Simulation summary

Na2SnRuO6 (P21/c) by hybrid DFT (HSE06) -> theoretical lowest direct bandgap 0.89 eV
In1 Nb3 (#123) by DFT (r2SCAN) -> mean atomic volume 18.9 Å³ per atom [lab value: In1 Nb3 (Pm-3n): volume = 18.64 Å³/atom (diffraction)]
Al1 Cu5 La12 S25 Si3 Te3 (#1) by rev-vdW-DF2 -> calculated density 4.83 g/cm^3, E_compound − E_competing phases 47 meV/atom
Cd1 Se2 Te1 Zn2 (#9) by r2SCAN+rVV10 -> bulk elastic modulus 57 GPa